Calculated properties

With vdW-DF3-opt2, we obtain for Rb₃Nb₂AsSe₁₁ [Cc, monoclinic] a formation energy of -0.74 eV per atom.

Calculations on fluorite-type lutetium dihydride with vdW-DF-cx yield a formation energy of -0.71 eV per atom. When it is measured, the formation enthalpy is -49.5 kcal/mol (from dissociation pressures).

Calculations on rhodium triantimonide (RhSb₃) [Im3̄, cubic] with BEEF-vdW yield a formation energy of -0.33 eV per atom. As measured, it has a formation enthalpy of -135.2 kJ/mol (powder, high-temperature direct synthesis calorimetry).

Calculations on B11 TiAu [P4/nmm, tetragonal] with MACE-MPA-0 (a learned potential that was trained on PBE), at its own relaxed structure and not DFT's yield a formation energy of -0.43 eV per atom.

With HSE, we obtain for double perovskite Cs2NaFeCl6 [Fm-3m] a formation energy of -1.75 eV per atom.

Calculations on γ-tungsten(VI) oxide with vdW-DF3-opt2 yield a formation energy of -2.31 eV per atom. In the lab, it shows a formation enthalpy of -842.7 kJ/mol (monoclinic, 298 K).

Calculations on kamiokite (Fe₂Mo₃O₈) with vdW-DF-cx yield a formation energy of -1.74 eV per atom.

Calculations on B1 cerium mononitride with revPBE yield a formation energy of -1.35 eV per atom. When CeN (Fm-3m) is measured, the formation enthalpy is -340.2 kJ/mol (oxide-melt drop solution calorimetry).

With SCAN, we obtain for BaPd(IO₃)₄ [P1, triclinic] a formation energy of -0.80 eV per atom.

Calculations on monoclinic silver orthovanadate with MS2 yield a formation energy of -1.08 eV per atom.

Calculations on In6S7 [P21/m] with B3LYP yield a formation energy of -0.63 eV per atom.

Calculations on 1T-hafnium ditelluride with HSEsol yield a formation energy of -1.00 eV per atom.

With MS2, we obtain for nickel(II) tungstate (NiWO₄) [P2/c, monoclinic] a formation energy of -1.84 eV per atom. In the lab, NiWO4 (P2/c) shows a formation enthalpy of -270.9 kcal/mol (298 K).

With rev-vdW-DF2, we obtain for vanadium(III) chloride (VCl₃) [R3̄, rhombohedral] a formation energy of -1.43 eV per atom. In experiments on it, the formation enthalpy is -573 kJ/mol, or -1.48 eV/atom (298 K).

Calculations on rock-salt lead(II) telluride [Fm3̄m, cubic] with r²SCAN+D4 yield a formation energy of -0.50 eV per atom. Experimentally, it has a formation enthalpy of -70.7 kJ/mol (298 K).

Calculations on BST50 (BaSrTi₂O₆) [Fm3̄m, cubic] with r²SCANh yield a formation energy of -3.44 eV per atom.

With SCAN, we obtain for alpha-sodium thiophosphate a formation energy of -1.07 eV per atom.

Calculations on chalcopyrite lithium gallium telluride [I4̄2d, tetragonal] with r²SCAN yield a formation energy of -0.74 eV per atom.

With r²SCAN+rVV10, we obtain for zinc telluride (ZnTe) [F4̄3m, cubic] a formation energy of -0.53 eV per atom. When ZnTe (F-43m) is measured, the formation enthalpy is -28.1 kcal/mol (298 K).

Calculations on pyrite-type RhSe2 [Pa-3] with rev-vdW-DF2 yield a formation energy of -0.42 eV per atom.

Calculations on fluorite cerium dioxide with r²SCAN yield a formation energy of -3.72 eV per atom. As measured, it has a formation enthalpy of -1090 kJ/mol, or -3.767 eV/atom (powder, calorimetry).

With optB88-vdW, we obtain for CsErZnSe₃ [Cmcm, orthorhombic] a formation energy of -1.49 eV per atom.

Calculations on beta-beryllium iodide with GGA-PBE (remark: it relaxed far from the starting structure) yield a formation energy of -0.58 eV per atom. In experiments on BeI2 (phase not stated), the formation enthalpy is -0.665 eV/atom (298.15 K).

Calculations on double perovskite Ca₂AlNbO₆ with r²SCAN+rVV10 yield a formation energy of -3.35 eV per atom.

Calculations on NdFeO3 [Pnma] with vdW-DF-cx yield a formation energy of -2.51 eV per atom. Experimentally, it has a formation enthalpy of -1358 kJ/mol (298.15 K, solid-state electrochemical cells and DSC).

With r²SCAN+rVV10, corrected for spin-orbit coupling, we obtain for LaPt [Cmcm, orthorhombic] a formation energy of -1.20 eV per atom. Experiment gives it a formation enthalpy of -199 kJ/mol (298 K, high temperature calorimetry).

Calculations on LiZnN [F-43m] with AM05 yield a formation energy of -0.26 eV per atom. In the lab, it shows a formation enthalpy of -137 kJ/mol (powder, high-temperature oxide melt drop solution calorimetry).

With vdW-DF2, we obtain for Ag₇PbP₃S₁₂ [P2₁/c, monoclinic] (remark: it relaxed far from the starting structure) a formation energy of -0.28 eV per atom.

Calculations on YAl2 [Fd-3m] with PET-OMATPES (a learned potential that was trained on r²SCAN), at its own relaxed structure and not DFT's yield a formation energy of -0.58 eV per atom. As measured, YAl2 (Fd-3m) has a formation enthalpy of -160.4 kJ/mol (Calvet calorimetry).

With SCAN, we obtain for zinc disulfide (ZnS₂) [Pa3̄, cubic] a formation energy of -0.48 eV per atom.

With HSE06+D3, we obtain for lanthanum hafnium oxide pyrochlore a formation energy of -3.75 eV per atom.

Calculations on hexagonal Mn₃Ge with revPBE yield a formation energy of -0.09 eV per atom.